Crystal  Symmetry  Case  Method  Remark  Cell volume per atom [Å³/atom]  experiment
MoNbTa<sub>4</sub>  Amm2  -  MACE-MPA-0 (machine-learned potential)  -  18  -
TiMg<sub>2</sub>GeO<sub>6</sub>  C2/m  -  DFT-r2SCAN  -  9  -
Sn<sub>3</sub>AlY<sub>12</sub>  P4/mmm  -  DFT-r2SCAN  -  28  -
BeLiNaGeSe<sub>4</sub>  I-4  -  DFT (LDA)  -  22  -
AsSe<sub>2</sub>  C2/m  -  HSE06+D3  -  26  -
Al<sub>2</sub>InMg<sub>2</sub>  P2/m  -  DFT-HSE06  -  20  -
CoVGe  I4mm  -  DFT-HSE06  -  12  -
Zn<sub>2</sub>Pt<sub>2</sub>Sm  P4/mmm  -  DFT-PBEsol  -  19  -
InAl4PAs4  Imm2  -  DFT-PBEsol  -  23  -
B<sub>5</sub>PAs<sub>3</sub>Sb  R3m  +0.5% biaxial strain in the (0001) plane  DFT-PBEsol  -  14  -
MnCs<sub>2</sub>F<sub>5</sub>  P4/mmm  +1.5% biaxial strain in the (001) plane  DFT-PBEsol  not the ground state  22  -
TiPt2CoGe2  P-6m2  -  DFT-r2SCAN  doubtful  15  -
C<sub>14</sub>H<sub>16</sub>N<sub>2</sub>Se<sub>6</sub>  P-1  at 4 GPa  rVV10  -  10  -
Ga<sub>2</sub>Cu<sub>3</sub>Pt<sub>2</sub>  R3m  -  PET-OMAD-S (machine-learned potential)  -  14  -
GaInPAs  Pmm2  +0.8% biaxial strain in the (001) plane  DFT-PBEsol  -  24  -
C<sub>7</sub>H<sub>5</sub>NO<sub>5</sub>  P-1  +0.8% biaxial strain in the (100) plane  r²SCAN+D3(BJ)  -  10  unstrained C7H5NO5 (P-1): volume 9.91 Å³/atom (120 K, diffraction)